Calculated properties

Crystal; Space group; Theory; Cell volume per atom [Å³ per atom]; experiment
Sr16Bi7PtSc7SnO48; P-1; r2SCANh; 13.6; -
rubidium uranate (Rb2UO4); I4/mmm; r2SCAN+U; 19.0; -
KCuSe; P63/mmc; r²SCAN; 24.1; volume = 24.06 Å³/atom (diffraction)
CaCu4Sr; Immm; r²SCAN; 20.6; -
Co3Th; Pnma; r²SCAN; 16.4; -
AlAu; Pnma; LDA; 16.6; -
NaSe2Si; P2/c; r²SCAN; 25.7; -
BaCuInS3; Pmn21; r2SCAN+rVV10; 24.3; -
B13C3N12; P-6; r²SCAN; 9.5; -
Au7LaZn5; Imm2; r²SCAN; 17.5; -
BaBe4N12Sr9Ti2; P21/m; r²SCAN; 16.8; -
RbHf6N7; P3m1; r²SCAN; 12.8; -
zinc antimonite (ZnSb2O4); Pnma; r2SCAN+rVV10; 15.2; ZnSb2O4 (P42/mbc): volume = 15.28 Å³/atom (diffraction)
CrLa2O6; C2/c; r2SCAN+U; 14.2; volume = 14.26 Å³/atom (diffraction)
Ru3Si4; I4122; r²SCAN; 14.6; -
LaYN2; Pna21; r²SCAN; 19.5; -
LaYO2(O2); P21/m; r2SCAN+rVV10; 13.9; -
CoRu2Sc2Si; Cmcm; PBEsol; 14.7; -
F12NiV2; P21; r2SCAN+U+rVV10; 11.8; -
L12 Fe3Ga; Pm-3m; r²SCAN; 12.1; volume = 12.67 Å³/atom (diffraction)
AcCl3; P63/m; r2SCAN+rVV10; 28.6; volume = 28.74 Å³/atom (diffraction)
AlCsTe3Zn; P2221; HSE06+D3; 32.3; -
CaMg3NO4Sc; R3m; r²SCAN; 10.7; -
F2MgO2Sr2; I4/mmm; r²SCAN; 14.8; -